Calculated properties

Experimentally, CsNO3 (P31) has a volume of 18.00 Å³/atom (diffraction).
Q: What does PET-MAD-S 1.6 (machine-learned potential) give for CsNO3 in Pmmn?
A: The V/N is 17.6 A^3/atom.

Task: estimate the DFT-PBEsol result for CdSe in R3m (-3% [1-100] uniaxial strain, lateral dimensions fixed).
Answer: lowest zone-centre optic mode frequency (negative when imaginary) 22.00 1/cm